Simulation summary

DFT (r2SCAN) gives Ca2Pb3Sn2Sb (P-4m2) a DOS within ~0.4 eV of EF of 0.447 states/eV per atom.

When GaTe (P63/mmc) is measured, the smallest direct gap is 1.45 eV (film, optical transmission). rSCAN predicts that hexagonal GaTe (P63/mmc, no. 194) has a theoretical direct band gap of 0.925 eV.

rVV10 predicts that a sheet of SnO (Pmn21) (1 layer) has an energy of cleavage of 0.40 J m-2.

DFT-PBEsol gives Rb2KNaS6 (Cm) a mean separation ⟨d⟩ between potassium and its 9 closest neighbors of 3.297 Å and a mean separation ⟨d⟩ between sodium and its 9 closest neighbors of 3.264 Å.

SevenNet-l3i5 (machine-learned potential) gives Cd2HfTiO6 (R3, no. 146) an E_f of -2.37 eV per atom.

PW91 predicts that Pb substituting for In (site 2 of 2) in In2GaAl2As5 (Cm) (1 in 6) (remark: doubtful) has a total magnetic moment per cell of 0.035 μ_B and a largest local magnetic moment (spin contribution) of 0.004 μ_B.

MACE-MPA-0 (machine-learned potential) predicts that a (110)-oriented Fe4Ni3 surface (C2/m, no. 12) (d_slab = 7.9 Å) has a surface energy per unit area of 2.30 J m-2.

AM05 predicts that the (10-11) surface of Sb3In2 (P-3m1) (7.1 Å film) has a DOS within ~0.2 eV of EF of 0.266 states/eV per atom.

As measured, bulk TaSe2 (phase not stated) has a band gap of 0 eV (a metal, no gap). DFT (r2SCAN) predicts that an isolated sheet of 1T-TaSe2 (thickness 1 layer) has a theoretical electronic band gap of 0.00 eV.

DFT-PBE predicts that the (001) surface of FeS (Pnma) (5.6 Å film) (remark: doubtful) has a ⟨dNN⟩ of 2.220 Å, a film thickness (nucleus to nucleus) of 4.599 Å and a shortest interatomic distance of 2.165 Å.

SevenNet-l3i5 (machine-learned potential) gives ZnHgTe2 (R3m, no. 160) a V/N of 33.1 Å³ per atom.

DFT-PBEsol predicts that a (11-20)-oriented CoMnN2 surface (R3m, no. 160) (d_slab = 4.5 Å) (remark: doubtful) has a surface energy per unit area of 1.69 J m-2.

DFT-PBEsol gives Cr_Nb in NbP (P-6m2, no. 187) (doped with 12.5% chromium and biaxially strained by +1.5% in the (0001) plane) an a-axis length of 3.340 Å, a c lattice constant of 3.221 Å, a ⟨dNN⟩ (dopant site, 6-fold coordination) of 2.445 Å and a relative change in mean atomic volume of -1.885 %.

DFT-PBE gives SnGeC2Si8 (Cm, no. 8) an E_f of 0.33 eV per atom.

DFT (LDA) predicts that an isolated sheet of GeCrTe3 (R-3, no. 148) (layer count 2) has a conduction band minimum below the vacuum level of 4.88 eV.

PBE+D3(BJ) gives an isolated sheet of NbW3S4Se4 (R3m, no. 160) (thickness 1 layer) (remark: doubtful) a vacuum work function of 5.21 eV.

DFT-PBEsol gives a (11-20) film of PdTe (about 10 Å thick, with Ni for the outermost Pd) a DOS within ~0.2 eV of EF of 0.610 states/eV per atom.

DFT (r2SCAN) predicts that Mg_Ag in Na3AgIn2 (Fd-3m, no. 227) (sublattice concentration 1/4) has an energy of substitution of 0.05 eV.

DFT-PBEsol gives ZrNi4Zn (F-43m, no. 216) a DOS within ~0.4 eV of EF of 0.684 states/eV per atom.

DFT-PBEsol gives neutral V_O (site 3 of 5) in MgH2MoO5 (P-1, no. 2) (periodic cell with 36 atoms) an average outward movement of the atoms coordinating the defect site of -0.032 Å and a displacement d_max of the most displaced host atom of 0.318 Å.

DFT-PBE predicts that a (100)-oriented MgGeO3 surface (C2/m, no. 12) (d_slab = 18.5 Å) has a VBM depth below vacuum of 7.89 eV.

HSEsol predicts that the (11-20) surface of BaYbPBr (R3m) (6.7 Å film) (remark: 4f levels left out) has a VBM depth below vacuum of 3.52 eV.

DFT-PBE gives neutral V_O (4-fold site) in ZrO2 (Pca21, no. 29) (O-rich environment, 24 atoms per supercell) (remark: doubtful: it includes the strain energy of another functional's geometry) an E_form of 5.72 eV.

PET-MAD-S 1.6+D3(BJ) (machine-learned potential) predicts that an isolated sheet of WS2 (P63/mmc, no. 194) (thickness 1 layer) has an E_f of -0.92 eV per atom.